Calculated properties

| Formula | Symmetry | Case | Functional | Remark | Volume per atom [Å3/atom] | measured |
|---|---|---|---|---|---|---|
| Hg7Se6Te | No. 160 | pressurized to 1 GPa | PBEsol | - | 29.2 | - |
| NiPt7 | No. 225 | -1% [111] uniaxial strain | HSEsol | doubtful | 14.5 | - |
| MnO6RaTe | No. 149 | - | PBEsol | - | 15.0 | - |
| MgCd3Zn6S10 | Pm | - | HSE06 | - | 21.8 | - |
| S3Sb2 | No. 11 | - | r2SCAN+D4 | - | 25.3 | S3Sb2 (Pnma): volume 24.22 Å³/atom (128 K, diffraction) |
| rhombohedral S | - | -1.5% (11-20) biaxial strain | HSE06+D3 | - | 25.4 | unstrained S (R-3): volume 24.10 Å³/atom (diffraction) |
| Fe4MnPt3 | No. 47 | - | HSE06 | doubtful: the cell isn't fully relaxed | 14.3 | - |
| ordered AlAs0.375Sb0.625 | No. 160 | pressurized to 2 GPa | r2SCAN | - | 26.2 | - |
| hexagonal NTa2 | No. 162 | -2.4% [1-100] uniaxial strain | HSE06 | - | 13.1 | - |
| AcBiCd2O6 | No. 146 | - | MACE-MPA-0 (machine-learned potential) | - | 15.9 | - |
| PbS2Sn | No. 38 | -0.5% (001) biaxial strain | LDA | - | 23.2 | - |
| Sn3Te4 | No. 12 | - | r2SCAN | doubtful | 32.9 | - |
| Mo3SSe7Ti | No. 6 | - | rev-vdW-DF2 | - | 20.4 | - |
| Pd3Al | Pm-3m | - | PBEsol | - | 14.3 | - |
| Pd3Pt2Si4 | No. 156 | - | PBEsol | - | 15.9 | - |
| CsY2F7 | Cmmm | - | HSE06 | - | 17.9 | - |